First-principles data

Sn3SSe3Te2 (P3m1), P3m1 order with 12% unlike pairs
functional: HSE06+D3(BJ)
remark: doubtful: it includes the strain energy of another functional's geometry
E_f: -0.3 eV per atom

Hf5Mn4Ru (P4/mmm)
functional: SevenNet-0 (machine-learned potential)
remark: without LO-TO splitting
highest optical phonon frequency at Γ: 190 cm^-1

monoclinic CoNi2Cu3Al6 (Pm), biaxially strained by +4.5% in the (001) plane
functional: r²SCAN
net spin moment: 0.1 μB per atom

tetragonal Y5Ti3N8 (I4/mmm), C2/m ordering, 58% unlike pairs
functional: LDA
remark: doubtful: it includes the strain energy of another functional's geometry
E − E(R-3m ordering): 78.52 meV per atom

orthorhombic SiSe2, biaxially strained by +3% in the (001) plane
functional: LDA
remark: doubtful: it relaxed to a cell whose proportions differ from the given one's by over 8%
average volume per atom: 27 Å3/atom
expt.: unstrained SiSe2 (Ibam): volume = 28.25 Å³/atom (diffraction)

XeF2 (I4/mmm)
functional: rVV10
average volume per atom: 21 Å3/atom

tetragonal Zr8Cu2FeNi (P422), under +3.6% shear between [001] and [110]
functional: r²SCAN
computed band gap: 0.0 eV

tetragonal Zn2CdHgSe4 (I-42m)
functional: PET-OMAD-S (machine-learned potential)
elastic stiffness c44: 28.98 GPa
polycrystalline Poisson's ratio ν (Hill average): 0.334
longitudinal wave speed c_L in a polycrystal: 3.658 km/s
isotropic aggregate V_S: 1.828 km/s
elastic-constant Debye temperature T_D: 208.1 K

UCo2Ge2 (I4/mmm), +2.4% biaxial strain in the (001) plane, other dimensions held
functional: HSE06
computed band gap: 0.0 eV
expt.: unstrained UCo2Ge2 (LT, ThCr2Si2 type, I4/mmm): band gap = 0 eV (a metal, no gap)

monoclinic NbP2 (C2/m), biaxially strained by +2% in the (001) plane
functional: N12
average volume per atom: 15 Å3/atom

hawleyite (CdS)
functional: r2SCAN+D4
average volume per atom: 25 Å3/atom
expt.: volume = 24.81 Å³/atom (diffraction)

cubic Cs2LiNF6 (Fm-3m)
functional: HSE06
remark: doubtful
hole effective mass m_h* harmonically averaged over directions: 3.685 m_e

InCuBi2O2S2 (P-4m2)
functional: LDA
density of electronic states g(E) within roughly 0.2 eV on either side of the Fermi level: 0.281 states/eV per atom

tetragonal AlCrRh4Ga2 (P4/mmm)
functional: HSE06
density of electronic states g(E) within roughly 0.4 eV on either side of the Fermi level: 0.338 states/eV per atom
maximum local spin moment: 3.360 μB

rhombohedral Mg2AsBiO6 (R3), with the lattice vectors of Mg2ScBiO6
functional: PBEsol
electron effective mass m*: 0.74 m_e

orthorhombic IrIn2BiO8 (Cmmm)
functional: BEEF-vdW
remark: doubtful: it includes the strain energy of another functional's geometry
E_f: -1.1 eV per atom

tetragonal Hf4O5 (I4/m)
functional: r²SCAN
density of electronic states g(E) within roughly 0.2 eV on either side of the Fermi level: 0.296 states/eV per atom

Sr2Pt4AgSb3 (P-4m2), -1.5% uniaxial strain along [001]
functional: PET-MAD-S 1.6 (machine-learned potential)
average volume per atom: 23 Å3/atom

chalcopyrite CdGeAs2, external pressure of 1 GPa
functional: r²SCAN
a-axis length: 5.956 Å
c-axis lattice parameter: 11.24 Å
mass density: 5.580 g/cm3
mean nearest-neighbour (NN) spacing: 2.485 Å
min. Ge–1NN distance: 2.435 Å
d_max from Ge to its first coordination shell: 2.435 Å
expt.: CdGeAs2 (chalcopyrite, I-42d) at ambient pressure: density = 5.6 g/cm³ (298 K, crystalline); CdGeAs2 (tetragonal, I-42d) at ambient pressure: a = 5.943, c = 11.217 Å

monoclinic Al3SiCP2N (Pm)
functional: r²SCAN
mass density: 2.797 g/cm3
mean nearest-neighbour (NN) spacing: 2.015 Å
a-axis length: 5.696 Å
lattice constant b: 3.382 Å
c-axis lattice parameter: 6.073 Å
∠(a, c) of the conventional cell: 90.02 degrees

tetragonal Rh2CoAl3 (P4/mmm)
functional: PET-OMat-S (machine-learned potential)
remark: without LO-TO splitting
highest optical phonon frequency at Γ: 384 cm^-1

rhombohedral Ga5NAs3P (R3m)
functional: PET-OMat-S (machine-learned potential)
elastic stiffness c44: 35.80 GPa
polycrystalline Poisson's ratio ν (Hill average): 0.277
Vickers hardness predicted by an empirical model: 5.491 GPa
longitudinal wave speed c_L in a polycrystal: 4.880 km/s
isotropic aggregate V_S: 2.709 km/s
elastic-constant Debye temperature T_D: 327.1 K

Ti5Tl3 (Cmmm)
functional: PET-OMat-S (machine-learned potential)
wavenumber of the lowest-lying optical phonon at the Brillouin zone centre (negative if imaginary): 45.84 cm^-1

TiSe2 (R-3m), +2.4% biaxial strain in the (0001) plane
functional: HSE12s
remark: doubtful
computed band gap: 0.4 eV
expt.: unstrained TiSe2 (1T, normal state (1x1x1), P-3m1): band gap = 0.08 eV (300 K, ARPES)

hexagonal PtCu6Al (P-6m2)
functional: PET-OMat-S (machine-learned potential)
E_f: -0.1 eV per atom

trigonal Hf4TiSSe9 (P3m1)
functional: r2SCAN+D3(BJ)
mass density: 6.863 g/cm3
mean nearest-neighbour (NN) spacing: 2.628 Å
a-axis length: 3.704 Å
c-axis lattice parameter: 30.65 Å
average distance from the Ti site to its 6 nearest neighbors: 2.538 Å

rhombohedral Ga2AlB2N5 (R3m)
functional: HSE06
computed direct band gap: 4.628 eV

KNa2VSe4 (I-42m)
functional: PET-OMat-S+D3(BJ) (machine-learned potential)
wavenumber of the lowest-lying optical phonon at the Brillouin zone centre (negative if imaginary): 36.98 cm^-1

Zn6SSeTe4 (Cm)
functional: DD-RSH-CAM+SOC
computed band gap: 2.1 eV

orthorhombic MgIn2SnAs4 (Aem2)
functional: r²SCAN
hole effective mass m_h* harmonically averaged over directions: 0.096 m_e
E − E(I-42m ordering): 9.781 meV per atom

tetragonal ZnGaAlS4 (I-4)
functional: optB86b-vdW
computed direct band gap: 2.890 eV

rocksalt LaP (Fm-3m)
functional: LDA
density of electronic states g(E) within roughly 0.2 eV on either side of the Fermi level: 0.139 states/eV per atom